First-principles data

Formula & Symmetry & Method & Cell volume per atom [Å³ per atom] & experiment \\
\hline
Al1 B4 In1 N3 P3 & Cm, No. 8 & DFT-PBEsol & 11.1 & - \\
ordered Sn$_{0.2}$Si$_{0.8}$C & Cm, No. 8 & GFN1-xTB (tight binding) & 11.6 & - \\
VB2 & Cmmm & DFT-PBEsol & 7.7 & VB2 (P6/mmm): volume = 7.93 Å³/atom (295 K, diffraction) \\
ordered Sn$_{0.75}$Si$_{0.25}$ & P-4m2, No. 115 & DFT-PBE & 32.1 & - \\
PdPt & P4/nmm & DFT (LDA) & 14.5 & - \\
ZrGeO4 & I-4m2 & DFT-PBE & 12.8 & ZrGeO4 (I41/a): volume = 10.41 Å³/atom (diffraction) \\
Ag1 Cu1 Sc2 & Fm-3m, No. 225 & DFT-PBE & 18.8 & - \\
cubic zirconium mononitride & - & DFT-PBEsol & 11.8 & volume = 11.99 Å³/atom (diffraction) \\